rSCAN run on MoSi3C4 (P3m1) finished: ΔE_f = -0.1 eV atom⁻¹
BLYP run on delafossite AlCuO₂ (R3̄m) finished: shear modulus (VRH average) = 68.22 GPa, polycrystalline Young's modulus (Hill) = 176.3 GPa, elastic tensor component C11 = 239.7 GPa, elastic tensor component C12 = 55.98 GPa, elastic tensor component C13 = 65.73 GPa
PET-OMAD-S (machine-learned potential) run on Au₂CuIn (P6̄m2) finished: elastic tensor component C44 = 40.11 GPa, isotropic Poisson ratio (VRH) = 0.415, longitudinal acoustic velocity (polycrystalline average) = 3.249 km/s, transverse acoustic velocity v_T in polycrystalline form = 1.240 km/s, elastic-constant Debye temperature T_D = 162.7 K
PBEsol run on B2 MgPd, +2% isotropic strain within the (001) plane finished: mean density of states in a window of roughly ±0.2 eV centred on E_F = 0.325 states/eV per atom, orientationally averaged unscreened plasma frequency = 7.334 eV, ab-plane unscreened plasma frequency = 7.952 eV, ω_p ∥ c = 5.905 eV, directionally averaged resistivity–mean free path product = 9.620 10⁻¹⁶ Ω m², ab-plane ρ × λ = 8.093 10⁻¹⁶ Ω m²
PBEsol run on hexagonal Na₃Sb (P6₃/mmc), +1% isotropic strain within the (0001) plane finished: wavenumber of the lowest-lying optical phonon at the Brillouin zone centre (negative if imaginary) = 45.91 cm-1
revPBE run on AsPTa₂ (Pc) (remark: doubtful: it includes the strain energy of another functional's geometry) finished: enthalpy of mixing ΔH_mix from the I41md end members TaP and TaAs = 22.73 meV per atom
r²SCAN run on L21 InPd₂Y finished: calculated band-gap energy = 0.0 eV
PBE run on wurtzite CdS (P6₃mc) finished: V/N = 26 Å³/atom [measured: volume = 25.12 Å³/atom (diffraction)]
r²SCAN run on CMoTi (P3m1) (remark: doubtful: the cell is unstable against strain in DFT) finished: shear modulus (VRH average) = 54.07 GPa, polycrystalline Young's modulus (Hill) = 150.5 GPa, elastic tensor component C11 = 420.1 GPa, elastic tensor component C12 = 165.4 GPa, elastic tensor component C13 = 118.8 GPa, elastic tensor component C33 = 439.7 GPa
PBEsol run on Al₂GaNP₂ (I4̄m2) finished: elastic tensor component C13 = 83.25 GPa, elastic tensor component C33 = 126.2 GPa, elastic tensor component C44 = 72.59 GPa, isotropic Poisson ratio (VRH) = 0.271, calculated Vickers hardness (empirical relation) = 8.834 GPa, longitudinal acoustic velocity (polycrystalline average) = 7.419 km/s
PBEsol run on Si₇Sn (P3m1) finished: V/N = 22 Å³/atom
LDA run on sphalerite (SZn), +2.4% biaxial (001) strain at constant perpendicular cell length finished: calculated band-gap energy = 1.8 eV [measured: unstrained SZn (sphalerite, F-43m): band gap = 3.6 eV (at Γ)]